Sr2CrHfO6 in Fm-3m, Sb substituting for Cr, 1 in 4; r²SCAN; lattice parameter a: 7.978 Å; average of the 6 shortest interatomic distances from the doping site: 1.945 Å; relative change in mean atomic volume: 2.338 %
Sc<sub>2</sub>MnAlC in P4/mmm, No. 123; r²SCAN; calculated band gap: 0.00 eV
CsAgBr2 in P21/m, Te substituting for Br (4-fold site), 1 in 16; BLYP (remark: doubtful: it includes the strain energy of another functional's geometry); ΔE<sub>sub</sub>: 1.83 eV
TaWMo in P3m1, No. 156, neutral V<sub>Mo</sub>, 27-atom simulation cell, with respect to the elemental phases; PET-OMat-S (machine-learned potential); defect formation energy: 3.93 eV
Zn5S3Se2 in I-4m2, Ga substituting for Zn (next to 4 S), 1 in 25; r2SCAN+D3(BJ)-ATM (remark: doubtful: it includes the strain energy of another functional's geometry); ΔE<sub>sub</sub>: 1.84 eV
PbGe in F-43m, No. 216; r²SCAN (remark: doubtful: it includes the strain energy of another functional's geometry); formation energy per atom: 0.25 eV atom⁻¹
Ca<sub>2</sub>ZnCoSi<sub>4</sub>O<sub>12</sub> in C2, No. 5; PBE+U; highest spin magnetic moment among all atomic sites: 2.704 μB
Sn<sub>3</sub>GeSi<sub>2</sub> in P3m1, No. 156, neutral Ge<sub>Sn</sub> (next to 3 Si and 1 Sn), 24-atom simulation cell, with respect to the elemental phases; PBEsol; defect formation energy: 0.07 eV
SrCuMnAs<sub>2</sub> in I-4m2, No. 119, (100) slab, 4.0 Å thick film; PBEsol; calculated band gap: 0.00 eV
Ni<sub>2</sub>InBi in Pmn2<sub>1</sub>, No. 31, (100) slab, 8.1 Å thick film; r²SCAN; electronic density of states near the Fermi level (within about 0.2 eV): 0.603 states/eV per atom
Mg<sub>2</sub>Sn<sub>2</sub>As<sub>3</sub> in R3m, No. 160, (11-20) slab, 4.0 Å thick film; r²SCAN; work function Φ: 4.81 eV
WMoO<sub>6</sub> in P4/nmm, No. 129, neutral W<sub>Mo</sub>, 32-atom simulation cell; HSEsol; calculated width of the largest electronic gap close to E<sub>F</sub>: 1.171 eV; calculated ε(lowest unoccupied) − ε(highest occupied): 1.171 eV
BN in P-6m2, No. 187, two-dimensional (2D) nanosheet, 2-layer slab; PBE0; calculated band gap: 6.39 eV; vs lab value: BN (P-6m2): optical gap 5.83 eV (film, 1 layer, UV-vis absorption)
CuPt-ordered InAlP2 in R3m, (11-20) surface, 4.0 Å film; PW91; E<sub>vac</sub> − E<sub>CBM</sub>: 3.59 eV
In6P5Sb in P1, neutral In vacancy (site 2 of 6), 36-atom cell, from the pure elements; PBEsol; defect formation energy: 2.24 eV
HgSO<sub>4</sub>, two-dimensional (2D) nanosheet; MS2; E<sub>vac</sub> − E<sub>CBM</sub>: 4.98 eV